Computed values

GaAl2As2Sb (#119) by M06 -> calculated smallest direct gap 2.133 eV
BeS (#129), in the BeSe lattice by r2SCAN+D3(BJ) -> calculated smallest direct gap 4.288 eV
Ba2SrS3 (#164) by r2SCAN0 -> calculated smallest direct gap 4.341 eV
HgZn2S3 (#160) by HSE06 -> calculated smallest direct gap 1.752 eV
Ba3S2Te (#164) by SOGGA11-X -> calculated smallest direct gap 4.283 eV
Ca2ZrSnN4 (#10) by vdW-DF-cx -> calculated smallest direct gap 1.159 eV
CaAgRhH6 (F-43m), +0.75% uniaxial strain along [001] by r2SCAN -> calculated smallest direct gap 3.490 eV
ceria (CeO2) (Fm-3m), -1.5% biaxial strain in the (110) plane by HSE06 -> calculated smallest direct gap 3.688 eV; vs experiment: unstrained CeO2 (fluorite, Fm-3m): smallest direct gap 3.37 eV (powder, diffuse reflectance)
KMg4Sb3 (#166), +1% (0001) biaxial strain by LAK -> calculated smallest direct gap 1.245 eV
CdMgZnSSe2 (#9) by HSE06 -> calculated smallest direct gap 2.682 eV
CaCu2SiS4 (#121) by PBE0 -> calculated smallest direct gap 3.935 eV
ScGaAl2N4 (P3m1), -0.5% uniaxial strain along [0001] by HSE06 -> calculated smallest direct gap 4.378 eV
Ga3Al4As7 (#119) by HSE06 -> calculated smallest direct gap 2.006 eV, hole mass (harmonic mean over directions) 0.207 m_e
ZnPb3S4 (#12) by r2SCAN (remark: doubtful: it relaxed to a cell whose proportions differ from the given one's by over 8%) -> calculated smallest direct gap 1.285 eV
Fr2CaH4 (#139) by SOGGA -> calculated smallest direct gap 2.377 eV
SrCaGe (#216) by HSE06 -> calculated smallest direct gap 0.926 eV, hole mass (harmonic mean over directions) 0.575 m_e, shear modulus (Hill average) 21.36 GPa, Young's modulus (Hill average) 52.90 GPa, elastic constant C11 77.90 GPa, elastic constant C12 11.54 GPa
otavite (CdCO3) (R-3c), at 1.5 GPa by LDA -> calculated smallest direct gap 3.901 eV
CuGa3Sb2Te2 (#115), in the CuGa3As2Te2 lattice by MVS -> calculated smallest direct gap 1.348 eV
Te2Se (#186), +3% uniaxial strain parallel to [1-100] by rVV10 (remark: doubtful: the gap is so narrow that the bands may be crossed or inverted) -> calculated smallest direct gap 0.318 eV
Na3GaP2O8 (#12) by LDA -> calculated smallest direct gap 4.404 eV
SiO2 (#14) by HSE06 -> calculated smallest direct gap 7.549 eV; vs experiment: SiO2 (P42/mnm): optical gap 8.75 eV (single crystal, 290 K, optical absorption threshold)
NaCaInF6 (#143) by HSE06 -> calculated smallest direct gap 6.940 eV
Ag3SO4F (P-43m), at 16 GPa by HSE06 -> calculated smallest direct gap 3.869 eV
orthorhombic Sb2Se3 (#62), -2% (100) biaxial strain by HSE06+D3 -> calculated smallest direct gap 1.378 eV, energy relative to the unstrained cell 5.010 meV/atom, mean in-plane stress, positive in tension -1.437 GPa; vs experiment: unstrained Sb2Se3 (Pnma): smallest direct gap 1.22 eV